rev-vdW-DF2 run on SnReSe4 (P2/m) (remark: doubtful: the run may have ended in a false, metastable or unconverged electronic or spin state) finished: net moment = 0.1 μB/atom
PBE+U run on NaMn3Co4O12 (Im-3) finished: net moment = 0.9 μB/atom
GGA-PBEsol run on Fe5Co3 (Im-3m), +1.6% (001) biaxial strain, out-of-plane dimension fixed finished: net moment = 2.3 μB/atom
GGA-PBE run on Hf4CrN5 (I4/m), -1% isotropic strain within the (001) plane finished: net moment = 0.2 μB/atom
r²SCAN run on YMnSi (P4/nmm) finished: net moment = 0.7 μB/atom
LDA (VWN) run on MoReTe4 (P-6m2) finished: net moment = 0.0 μB/atom
PBE+U run on Na2Ni3NbO8 (R-3m) finished: net moment = 0.2 μB/atom
GGA-PBE run on Fe5Ge2Si (Pbam) finished: net moment = 0.6 μB/atom
r²SCAN run on Na2FeSnO4 (Pmn2_1) finished: net moment = 0.5 μB/atom
GGA-PBEsol run on TaFe3 (Fm-3m) finished: net moment = 1.3 μB/atom
r²SCAN run on V4InO10 (C2/m) finished: net moment = 0.1 μB/atom
r²SCAN run on FeCoPtNi (Pmmm) finished: net moment = 1.5 μB/atom; vs experiment: Fe0.25Co0.25Ni0.25Pt0.25 (alloy, Fm-3m): saturation moment per atom 1.464 μB (magnetization isotherm at 50 K)
DFT-LDA run on EuCdZnP2 (P3m1) finished: net moment = 1.4 μB/atom
GGA-PBEsol run on WVSe4, sheet finished: net moment = 0.1 μB/atom
r²SCAN run on SrMnInF7 (C2/c) finished: net moment = 0.0 μB/atom
PBEsol+U run on HoIr2Sn2 (I4/mmm) finished: net moment = 0.8 μB/atom